Computed values

DFT (PBE) predicts that neutral F in an interstitial position in monoclinic RbNaH2O2 (Pm, monoclinic) (biaxial ε_∥ = +1%, (001) plane in the ordered lattice's basis, cell size 36 atoms, μ_i at pure-element values) has a formation energy of -2.0 eV.
DFT (PBEsol) gives the (110) facet of rock salt titanium nitride (d_slab = 6.0 Å) a DOS within ~0.2 eV of E_F of 0.488 states/eV per atom.
DFT (PBE) predicts that neutral Cu in an interstitial position in orthorhombic Mg3ZnO4 (Pmm2, orthorhombic) (biaxially strained by +0.75% in the (010) plane ({0001} in hexagonal notation), cell of 32 atoms, elemental reference states) (remark: doubtful: it includes the strain energy of another functional's geometry) has a formation energy of 4.8 eV.
RPBE predicts that AuCuAl2 (P21/m) (remark: doubtful: it includes the strain energy of another functional's geometry) has an E_form of -0.2 eV atom⁻¹.
rSCAN predicts that the (0001) facet of hexagonal-diamond germanium (P63/mmc, hexagonal) (6.6 Å film with H-terminated surfaces) has an ionization potential of 4.7 eV.
Experiment gives bulk ZrO2 (monoclinic, P21/c) a smallest direct gap of 5.3 eV (electron energy loss spectroscopy). PBE0@PBE predicts that the (010) facet of monoclinic zirconia (d_slab = 5.2 Å) has a computed lowest direct bandgap of 4.312 eV.
DFT (PBEsol) predicts that the (11-20) facet of trigonal Cd2PI (P3m1, trigonal) (d_slab = 6.5 Å) has a conduction band minimum below the vacuum level of 3.9 eV.
r2SCAN meta-GGA predicts that a neutral Ca self-interstitial in trigonal CaBe2As2 (P-3m1, trigonal) (45-atom supercell, referenced to the pure elements) (remark: doubtful) has a formation energy of 2.3 eV.
r2SCAN meta-GGA gives neutral C in an interstitial position in orthorhombic Fe2CoNiB2 (Fmm2, orthorhombic) (36-site supercell) a DOS within ~0.4 eV of E_F of 0.590 states/eV per atom, a spin polarisation near the Fermi level of -50.70 %, a net spin magnetic moment per cell of 35.18 μB and a maximum local spin moment of 2.309 μB.
MACE-MPA-0 (machine-learned potential) gives a neutral O vacancy (site 2 of 4) in Na2MgSiO4 (Pc) (32-atom cell, from the pure elements) a formation energy of 6.2 eV.
DFT (PBEsol) predicts that an Au substitutional on Pt in MnP-type platinum silicide (1 of 16 replaced) has a substitution energy E_sub of 1.8 eV.
r2SCAN meta-GGA predicts that a B substitutional on Si (next to 1 Ge and 3 Si) in monoclinic GeSi3 (P2/m, monoclinic) (1 of 24 replaced) has a lattice constant a of 6.657 angstrom, a lattice constant b of 3.849 angstrom, a c lattice constant of 6.671 angstrom, an average distance from the dopant site to its 4 nearest neighbors of 2.097 angstrom and a lattice volume change on a per-atom basis of -2.743 %.
DFT (PBEsol) predicts that the (0001) facet of rhombohedral Li3Ga2 (R-3m, rhombohedral) (d_slab = 9.2 Å) has an electron work function of 4.2 eV.
WC predicts that neutral H in an interstitial position in trigonal SnSi5C6 (P3m1, trigonal) (48-atom supercell, referenced to the pure elements) (remark: doubtful: it includes the strain energy of another functional's geometry) has a formation energy of 1.9 eV.
PW91 predicts that hexagonal NbSiC2 (P63mc, hexagonal) has a DOS within ~0.4 eV of E_F of 0.400 states/eV per atom.
SCAN predicts that a vanadium substitutional on Ti in geikielite (magnesium titanate) (1 of 8 replaced) has a net spin magnetic moment per cell of 1 μB and a maximum local spin moment of 0.936 μB.